- B2 AgMg: PET-OMat-S (machine-learned potential) shear modulus (VRH average) 28.20 GPa, VRH-averaged elastic modulus E 73.50 GPa, c11 79.41 GPa, c12 53.61 GPa, c44 47.26 GPa, ν_VRH 0.303 [experiment: C11 83.8 GPa (beta', single crystal, 300 K), C12 56.35 GPa (single crystal, 300 K, ultrasonic pulse-echo), C44 47.55 GPa (beta', single crystal, 300 K)]
- MgSiN2 (P3m1): GGA-PBE shear modulus (VRH average) 82.14 GPa, VRH-averaged elastic modulus E 208.3 GPa, c11 285.2 GPa, c12 103.6 GPa, c13 64.43 GPa [experiment: MgSiN2 (Pna21): shear modulus 113 GPa (powder), Young's modulus 281 GPa (ceramic)]
- Fe3CoNi8 (Pmmm): MACE-MPA-0 (machine-learned potential) shear modulus (VRH average) 101.9 GPa, VRH-averaged elastic modulus E 262.5 GPa
- Ta2VN3 (P-6): PET-OMat-S (machine-learned potential) shear modulus (VRH average) 148.3 GPa, VRH-averaged elastic modulus E 378.4 GPa, c11 461.4 GPa, c12 214.1 GPa, c13 149.7 GPa, c33 585.5 GPa
- TaN (P6_3/mmc), lattice fixed to that of MoN: PET-OMat-S (machine-learned potential) shear modulus (VRH average) 260.0 GPa, VRH-averaged elastic modulus E 657.2 GPa, c11 745.9 GPa, c12 300.0 GPa, c13 290.9 GPa, c33 941.0 GPa [experiment: unstrained TaN (hexagonal): Young's modulus 590 GPa]
- Ni2AgInBi (P3m1): SevenNet-0 (machine-learned potential) shear modulus (VRH average) 19.38 GPa, VRH-averaged elastic modulus E 54.14 GPa, c11 118.9 GPa, c12 79.96 GPa, c13 67.17 GPa, c33 119.9 GPa
- L10 FePt: EAM (force field) shear modulus (VRH average) 58.17 GPa, VRH-averaged elastic modulus E 160.0 GPa, c11 318.3 GPa, c12 141.0 GPa, c13 193.9 GPa, c33 236.2 GPa
- LiMgP (Pnma): PET-OMAD-S (machine-learned potential) shear modulus (VRH average) 39.52 GPa, VRH-averaged elastic modulus E 94.17 GPa
- In3GaAs3Bi (Amm2): r2SCAN+D4 shear modulus (VRH average) 24.64 GPa, VRH-averaged elastic modulus E 63.93 GPa, ν_VRH 0.297, longitudinal sound speed in the polycrystalline material 3.755 km/s, transverse acoustic velocity v_T in polycrystalline form 2.018 km/s, θ_D^el 218.1 K
- Cd2BiAsTe6 (P31m): MACE-MPA-0 (machine-learned potential) shear modulus (VRH average) 6.40 GPa, VRH-averaged elastic modulus E 17.59 GPa, c11 40.51 GPa, c12 26.84 GPa, c13 19.07 GPa, c33 21.56 GPa
- LuGdIn2 (Fm-3m): MACE-MPA-0 (machine-learned potential) shear modulus (VRH average) 11.27 GPa, VRH-averaged elastic modulus E 31.71 GPa, c11 57.83 GPa, c12 56.69 GPa, c44 34.84 GPa, ν_VRH 0.407
- Zr3Nb2C5 (I4/mmm): PET-MAD-S 1.6 (machine-learned potential) shear modulus (VRH average) 167.3 GPa, VRH-averaged elastic modulus E 405.0 GPa, c11 446.9 GPa, c12 163.7 GPa, c13 85.92 GPa, c33 533.9 GPa